| compound | symmetry | case | observed | functional | remark | largest local spin magnetic moment μ_spin [μ_B] |
|---|---|---|---|---|---|---|
| CaMnN2 | P63/mmc | spins alternating (0001) planes | - | LDA | - | 2.639 |
| RbK₂Fe₃F₉ | P6₃/mmc, No. 194 | - | - | PBE+U | - | 3.800 |
| SrMnSiO₄ | P2₁2₁2₁, No. 19 | - | - | r²SCAN | - | 4.510 |
| CrFeBr6 | - | sheet | - | PBE | not the ground state | 3.799 |
| rhombohedral bismuth iron oxide | - | +3.6% biaxial strain in the (0001) plane | BiFeO3 (R3c): ordered moment = 3.9 μB (for Fe, give or take 0.2, including the spin that spreads onto neighbouring oxygen, at 5 K, by inelastic neutron scattering, on a single crystal) | mBJ | - | 4.004 |
| Sr₃MgNi₄O₈ | Pmmm, No. 47 | - | - | r²SCAN | - | 1.430 |
| Gd₂NClI₂ | P4̄m2, No. 115 | - | - | PBEsol | - | 6.806 |
| Li₂FeO₃ | Cmc2₁, No. 36 | +2% biaxial strain in the (100) plane | - | r²SCAN | - | 3.076 |
| TiAlSc₂O₆ | R32, No. 155 | - | - | SCAN | - | 0.781 |
| Y₃NiAlS₇ | P6₃, No. 173 | +2% biaxial strain in the (0001) plane, other dimensions held | - | PBE | not the ground state; doubtful | 0.123 |
| Gd5Ni2Al2 | Pbam | - | - | PBE+U | - | 7.020 |
| BaSrNiO₃ | Imm2, No. 44 | - | - | PBE | - | 0.130 |